Calculated properties

formula	symmetry	case	method	remark	result	observed
Ge$_{5}$Si	#44	-1% uniaxial deformation along [100]	DFT (PBEsol)	without LO-TO splitting	highest optical phonon frequency at Γ 391 cm^-1	-
AgCl	F-43m	-	DFT (LDA)	-	cell volume per atom 24 Å3/atom	AgCl (Fm-3m): volume = 21.33 Å³/atom (diffraction)
CdCoO$_{2}$	#26	magnetic moments reversed on every other (100) plane	PBE+U	-	N(E) within ~0.4 eV of E$_{F}$ 0.111 states/eV per atom; highest spin magnetic moment among all atomic sites 2.552 μ_B	-
Co$_{5}$NiRu$_{2}$	#123	at the lattice parameters of Fe$_{2}$Co$_{5}$Ni	DFT (PBEsol)	-	N(E) within ~0.2 eV of E$_{F}$ 1.368 states/eV per atom; spin polarization around the Fermi energy -16.91 %; highest spin magnetic moment among all atomic sites 1.501 μ_B	-
GeSiS4	I-4	+2% biaxial strain in the (001) plane, other dimensions held	SevenNet-l3i5 (machine-learned potential)	-	ΔE vs. the undeformed cell 2.082 meV atom⁻¹; mean in-plane normal stress in the tension-positive convention 0.641 GPa	-
RuRhBr6	P-31m	-	r2SCAN+rVV10	-	magnetic moment per atom 0.1 μB per atom	-
AsGa	-	(110)-plane biaxial strain: +2%, cell clamped out of plane	MACE-MPA-0 (machine-learned potential)	-	lowest optical phonon frequency at Γ (imaginary shown as negative) 231.7 cm^-1	-
rock-salt BaS	-	+2% uniaxial deformation along [110]	DFT (r2SCAN)	-	theoretical min. direct gap 2.639 eV	unstrained BaS (NaCl structure, Fm-3m): smallest direct gap = 3.94 eV (2 K, at X)
N$_{7}$TaV$_{6}$	#148	-	MACE-MPA-0 (machine-learned potential)	-	VRH shear modulus G 68.51 GPa; Hill Young's modulus E$_{H}$ 186.4 GPa; C$_{11}$ 314.5 GPa; C$_{12}$ 169.4 GPa; C$_{13}$ 183.3 GPa; C$_{33}$ 299.8 GPa	-
Au$_{2}$PbS$_{3}$	#9	+0.5% uniaxial deformation along [010]	optB86b-vdW	-	reciprocal of the direction-averaged inverse hole effective mass 0.385 mₑ	-
Ge$_{2}$Si$_{3}$Sn	#156	biaxially strained by +0.5% in the (0001) plane	DFT (LDA)	-	ΔE vs. the undeformed cell 0.614 meV atom⁻¹; mean in-plane normal stress in the tension-positive convention 0.883 GPa	-
SSeV	-	two-dimensional structure, at the lattice parameters of MoSSe	revPBE	-	highest spin magnetic moment among all atomic sites 0.839 μ_B	-